θ-Al2O3 (C2/m): theory against experiment

Volume
- calculated, PW91: 9.653 Å³/atom
- calculated, AFQMC on the volume (with the RPA's size correction): 9.45 Å³/atom
- calculated, DFT-LDA: 9.218 Å³/atom
- calculated, PET-OMat-S (machine-learned potential): 9.648 Å³/atom
- calculated, r2SCAN+rVV10: 9.31 Å³/atom
- calculated, GGA-PBEsol: 9.431 Å³/atom
- calculated, PET-MAD-S 1.6+D3(BJ) (machine-learned potential): 9.279 Å³/atom
- calculated, BEEF-vdW: 9.684 Å³/atom
- calculated, GGA-PBE: 9.651 Å³/atom
- calculated, SevenNet-l3i5+D3(BJ) (machine-learned potential): 9.458 Å³/atom
- calculated, PET-MAD-S 1.6 (machine-learned potential): 9.363 Å³/atom
- calculated, PET-OMat-S+D3(BJ) (machine-learned potential): 9.465 Å³/atom
- calculated, r²SCAN: 9.363 Å³/atom
- calculated, MS-B86bl: 9.594 Å³/atom
- experiment: 9.37 Å³/atom (diffraction)

Density
- calculated, HSE: 3.62 g/cm³
- calculated, r²SCAN: 3.62 g/cm³
- calculated, GGA-PBE: 3.509 g/cm³
- calculated, GGA-PBEsol: 3.591 g/cm³
- calculated, r2SCAN+U: 3.62 g/cm³
- calculated, r2SCAN0: 3.69 g/cm³
- calculated, r2SCAN+rVV10: 3.64 g/cm³
- calculated, DFT-LDA: 3.673 g/cm³
- experiment: 3.69 g/cm³ (θ)

Band gap
- calculated, r²SCAN: 5.55 eV
- calculated, an optimally tuned hybrid: 8.41 eV
- calculated, HSE06+D3(BJ): 6.17 eV
- calculated, TPSS: 4.43 eV
- calculated, GGA-PBE: 4.46 eV
- calculated, GW (G0W0@PBEsol): 7.02 eV
- calculated, revPBE+D3: 4.63 eV
- calculated, PBE+D3: 4.56 eV
- calculated, GW (G0W0@r2SCAN): 8.07 eV
- calculated, DFT-LDA: 4.57 eV
- calculated, PBE0: 7.02 eV
- calculated, GGA-PBEsol: 4.54 eV
- calculated, HSE: 6.57 eV
- calculated, mBJ: 6.52 eV
- experiment: 7.4 eV (θ)